First-principles data

Calculations on GaNaTe2 (I4/mcm) with rVV10 yield a cell volume per atom of 29.5 Å³ per atom.

With GGA-PBEsol, we obtain for PNO (Cc) a cell volume per atom of 12.7 Å³ per atom.

With r²SCAN, we obtain for Fe4Pd3Pt (C222) a cell volume per atom of 13.8 Å³ per atom.

With GGA-PBEsol, we obtain for ZnMg2As2 (P3m1) a cell volume per atom of 19.8 Å³ per atom.

Calculations on LiH3O2 (C2/m) with HSE06+D3 yield a cell volume per atom of 7.3 Å³ per atom. In experiments on it, the volume is 7.59 Å³/atom (diffraction).

Calculations on ordered Sn0.4375Ge0.5625 (P3m1) with r²SCAN yield a cell volume per atom of 28.1 Å³ per atom.

With r²SCAN, we obtain for NaCl-type cadmium sulphide a cell volume per atom of 20.3 Å³ per atom. Experimentally, CdS (F-43m) has a volume of 24.81 Å³/atom (diffraction).

With MACE-MPA-0+D3(BJ) (machine-learned potential), we obtain for VMgCaI6 (P312) (+1% biaxial strain parallel to (0001)) a cell volume per atom of 36.4 Å³ per atom.

With r2SCAN-L, we obtain for InB3N2As2 (P3m1) a cell volume per atom of 12.5 Å³ per atom.

Calculations on TlCuMg4 (I422) with HSE yield a cell volume per atom of 21.4 Å³ per atom.

With r²SCAN, we obtain for NiIrY2B2N2 (P-4m2) a cell volume per atom of 12.0 Å³ per atom.

Calculations on ordered CsSrP0.5As0.5 (P4mm) with mBEEF yield a cell volume per atom of 40.9 Å³ per atom.

Calculations on IrB (Cmcm) with HSE yield a cell volume per atom of 11.2 Å³ per atom.

With PET-OMAD-S (machine-learned potential), we obtain for NbAg3Se2Te2 (Cmm2) a cell volume per atom of 29.7 Å³ per atom.

With PET-OMat-S+D3(BJ) (machine-learned potential), we obtain for 2H-tungsten diselenide a cell volume per atom of 20.0 Å³ per atom. Experimentally, WSe2 (P63/mmc) has a volume of 20.15 Å³/atom (diffraction).

Calculations on ordered PtGeTe0.5S0.5 (P21) with r²SCAN yield a cell volume per atom of 19.1 Å³ per atom.